Crystal	Space group	Case	Theory	Remark	Result	experimental value
B2 RuAl	Pm-3m	-3% biaxial strain in the (001) plane	GGA-PBEsol	without LO-TO splitting	ω_max(Γ) 350 cm⁻¹	-
SiO2	Pna2_1	+3.6% uniaxial strain along [001], other dimensions held	PBE+D3(BJ)	-	computed band gap 5.62 eV	unstrained SiO2 (quartz, P3121): band gap = 9.0 eV (approximate)
PdFePt3Ni3	P-4m2	-	PET-OMat-S (machine-learned potential)	-	volume per atom 13.4 Å^3/atom	-
CoPtCu6	P-6m2	-1.5% biaxial strain in the (0001) plane	GGA-PBE	-	volume per atom 12.2 Å^3/atom	-
tetragonal PtS	-	+3% biaxial strain in the (100) plane	rev-vdW-DF2	without LO-TO splitting	ω_max(Γ) 428 cm⁻¹	-
GaAl2N3	Cm	Cm order with 39% unlike pairs	HSE06@PBE	-	computed band gap 4.40 eV	GaAl2N3 (alloy, P63mc): band gap = 4.87 eV (film, optical transmittance and reflectance)
TiNbMoSi6	P2	+0.75% biaxial strain in the (001) plane	r²SCAN	-	volume per atom 14.1 Å^3/atom	-
MgCu2HfTe4	I-4	-	GGA-PBE	-	density 5.724 g cm⁻³; mean nearest-neighbour (NN) spacing 2.664 Å; unit cell dimension a 6.251 Å; c lattice constant 12.48 Å; average nearest-neighbor distance at the 4-coordinate Hf site 2.761 Å	-
TaP	P-6m2	-	PET-OMAD-S (machine-learned potential)	-	elastic stiffness constant C44 190.8 GPa; ν_VRH 0.262; speed of sound (longitudinal, polycrystalline) 5.527 km/s; shear sound speed (polycrystalline) 3.139 km/s; Debye temperature from elastic constants 417.1 K	-
Hf2TiO6	Immm	-	SevenNet-l3i5 (machine-learned potential)	-	volume per atom 10.4 Å^3/atom	-
La2ZnO4	Cmce	-	GGA-PBEsol	-	hole effective mass (harmonic mean over directions) 0.749 m_0	-
HgSbSeS2	-	two-dimensional crystal, +3.2% biaxial strain in its plane	GGA-PBEsol	-	E_strained − E_unstrained 6.979 meV atom⁻¹; avg. in-plane σ2D (tension > 0) 0.838 N/m	-
GeSe	-	sheet, +3% biaxial strain in its plane	HSE06@PBE	-	IP 5.24 eV	-
ZnInPS	R3m	-	PET-OMAD-S (machine-learned potential)	-	volume per atom 22.6 Å^3/atom	-
Ni6SbTe2	I4mm	-	GGA-PBEsol	-	E_f -0.21 eV/atom	-
ordered Zr0.5Ti0.5Cl4	P2	+0.5% biaxial strain in the (001) plane	LDA	doubtful	effective mass of electrons 5.23 m_0	-
LiCa3MgB3N6	R-3m	+2.4% biaxial strain in the (0001) plane	GGA-PBEsol	-	frequency of the lowest Γ-point optical mode (negative values denote imaginary frequencies) 104.9 cm⁻¹; orientationally averaged electronic relative permittivity εr,∞ 4.556; directionally averaged long-wavelength refractive index 2.135; optical anisotropy Δn (ne − no) -0.035	-
TaNbMo2C2	P3m1	P3m1 order with 30% unlike pairs	GGA-PBEsol	doubtful: it includes the strain energy of another functional's geometry	energy difference ΔE with respect to the P3m1 arrangement having 40% dissimilar-atom pairs 4.161 meV atom⁻¹	-
Ag	Im-3m	-	optB88-vdW	-	volume per atom 18.0 Å^3/atom	Ag (Fm-3m): volume = 17.06 Å³/atom (diffraction)
Na6SbBi	P-6m2	-	GGA-PBE	-	compression modulus 18 GPa	-
CuCo2O2S2	Imma	+1% uniaxial strain along [001]	GGA-PBEsol	-	distance from copper to the furthest atom in its first coordination sphere 2.241 Å; mean ε_trans -0.409 %	-
Ni3Zn	Pm-3m	-	r2SCAN+rVV10	-	volume per atom 10.9 Å^3/atom	-
TiPt7Si5Ge3	Pm	+0.75% uniaxial strain along [100]	GGA-PBEsol	-	density of states within about 0.4 eV of the Fermi energy 0.404 states/eV per atom; E_strained − E_unstrained 0.339 meV atom⁻¹; longitudinal stress in uniaxial tension (+) or compression (−) 0.984 GPa	-
La2YAl3O9	Cmmm	-	MACE-MPA-0 (machine-learned potential)	-	volume per atom 10.8 Å^3/atom	-
rock salt NaBr	-	+1.5% biaxial strain in the (111) plane	GGA-PBE	-	E_strained − E_unstrained 0.926 meV atom⁻¹; mean in-plane stress σ∥ (positive = tensile) 0.502 GPa	-
ilmenite-type ZnSnO3	R-3	-	rigid-ion Morse (force field)	without LO-TO splitting	ω_max(Γ) 756 cm⁻¹	-
LuCrO3	Pnma	at 9 GPa	GGA-PBEsol	not the ground state	net magnetization 0.60 Bohr magnetons per atom	-
Cr2SO6	P42/mnm	-	r²SCAN	-	maximum site-projected spin moment 2.740 μ_B	-
Pr2CuO4	I4/mmm	-	CHGNet 0.3.0 (machine-learned potential)	-	volume per atom 14.3 Å^3/atom	volume = 13.69 Å³/atom (diffraction)
ZrSiC2	P3m1	-	SevenNet-0 (machine-learned potential)	-	frequency of the lowest Γ-point optical mode (negative values denote imaginary frequencies) 55.70 cm⁻¹	-
Ti4NbN5	R-3m	+3% uniaxial strain along [0001]	LDA	-	unit cell dimension a 2.948 Å; c lattice constant 37.78 Å; density 6.210 g cm⁻³; mean nearest-neighbour (NN) spacing 2.106 Å; shortest Ti nearest-neighbour distance 2.089 Å; distance from titanium to the furthest atom in its first coordination sphere 2.105 Å	-
Mg6SnO7	R-3m	-	WC	-	effective mass of electrons 0.81 m_0	-